compound & space group & system & observed & theory & remark & result \\
\hline
CaPtF5 & C2/c, no. 15 & - & - & r2SCAN and HSE06 & - & electronic permittivity 2.72; ionic permittivity 3.22; refractive index 1.65; birefringence 0.341; reflectance below the gap 0.060; electronic polarisability 9.68 Å³ per formula unit \\
RbHoS2 & R-3m, no. 166 & T = 300 K & - & r2SCAN+rVV10 & - & lattice thermal conductivity 4.8 W/(m K); isotopically pure lattice thermal conductivity 4.8 W/(m K); lattice thermal conductivity in 100 nm grains 3.4 W/(m K); lattice thermal diffusivity 3.3 mm²/s; isochoric heat capacity 1.47 MJ/(m³ K); heat capacity weighted anharmonic linewidth percent of frequency 1.6 \\
Cd3TeS2 & Fdd2 & - & - & r2SCAN+rVV10 and r2SCAN & signs depend on the cell's orientation & piezoelectric strain coefficient (d15) -10.6 pC/N; piezoelectric strain coefficient (d24) 10.8 pC/N; piezoelectric strain coefficient (d31) -5.1 pC/N; piezoelectric strain coefficient (d32) 5.2 pC/N; piezoelectric strain coefficient (d33) 0.2 pC/N \\
Mo3Al8 & C2/m, no. 12 & T = 600 K & - & r2SCAN meta-GGA & - & cubic forces at classical thermal displacements percent of harmonic 16; four phonon percent of heat carrying phonons scattering 6; tunnelling percent of conductivity 7 \\
MgMn4O8 & Pc, no. 7 & - & - & r2SCAN+U and HSE06 & - & largest shear thickness coupling k2 0.5 %; largest clamped film e31f 0.30 C/m²; largest harvesting figure 1.0 GPa \\
PrNiGa & Pnma, no. 62 & - & - & r2SCAN meta-GGA & - & plasma energy (a) 2.8 eV; plasma energy (b) 2.9 eV; plasma energy (c) 2.7 eV \\
CaSn2N2 & R-3m, no. 166 & T = 600 K & - & r2SCAN+rVV10 & - & lattice thermal conductivity 5.1 W/(m K); isotopically pure lattice thermal conductivity 5.2 W/(m K); lattice thermal conductivity in 100 nm grains 3.9 W/(m K); lattice thermal diffusivity 2.3 mm²/s; isochoric heat capacity 2.17 MJ/(m³ K); heat capacity weighted anharmonic linewidth percent of frequency 4.3 \\
KLaPdO3 & C2/m, no. 12 & - & volume = 15.97 Å³/atom (294 K, diffraction) & r2SCAN meta-GGA & - & volume 16 Å³/atom \\